First-principles data

- V-phase Sc2AlSi2: PBEsol volume 17.0 Å³ per atom
- CdTiN2 (Pna21): PBEsol volume 13.8 Å³ per atom
- VSn2TaTe8 (P2/m): r2SCAN+D3(BJ) volume 29.5 Å³ per atom
- monoclinic indium niobate: SevenNet-0 (machine-learned potential) volume 12.6 Å³ per atom [measured: volume 11.96 Å³/atom (diffraction)]
- CsGeTaS5 (P-1): PET-MAD-S 1.6 (machine-learned potential) volume 27.4 Å³ per atom
- ordered LuAl0.5Ga0.5C (Pm): PBEsol volume 14.8 Å³ per atom
- Y6BSe3S2 (C2/m): r2SCAN volume 22.4 Å³ per atom
- La2TaN3O (Immm): HSE06 volume 14.7 Å³ per atom
- Ti4Ni2P3 (Amm2): r2SCAN+rVV10 volume 13.0 Å³ per atom
- HfTi2VO8 (Immm): SevenNet-l3i5 (machine-learned potential) volume 11.1 Å³ per atom
- Au4InSb3O8 (R-3m): SevenNet-0 (machine-learned potential) volume 17.1 Å³ per atom
- Co2Ni5Ir (I4/mmm): PET-OMat-S (machine-learned potential) volume 11.4 Å³ per atom
- HgSn3SbAs (P21/m): MACE-MPA-0 (machine-learned potential) volume 27.9 Å³ per atom
- rock-salt HfN (Fm-3m): r2SCAN+D3(BJ) volume 11.5 Å³ per atom [measured: volume 11.53 Å³/atom (diffraction)]
- Ta3NbN5 (Cm): PET-MAD-S 1.6 (machine-learned potential) volume 11.2 Å³ per atom
- Zr4N5 (I4/m): r2SCAN volume 13.1 Å³ per atom
- NiPtPd4Tl2 (Cmmm): MACE-MPA-0 (machine-learned potential) volume 16.8 Å³ per atom
- PdCu2Au4 (P4/mmm): EAM (force field) volume 16.2 Å³ per atom
- SrCuMnTe3 (P21/m): PBEsol volume 26.0 Å³ per atom
- CdZn4Se4Te (Imm2): HSE06 volume 25.4 Å³ per atom
- K2SnSeTe (P21/m): r2SCAN volume 39.4 Å³ per atom
- Sr3Zr2PbO9 (P-3m1): mBEEF volume 14.6 Å³ per atom
- Y8C2Bi3Sb (Amm2): HSE06 volume 26.3 Å³ per atom
- ordered TiAuAl0.5In0.5 (Amm2): r2SCAN+D3(BJ)+SOC volume 17.0 Å³ per atom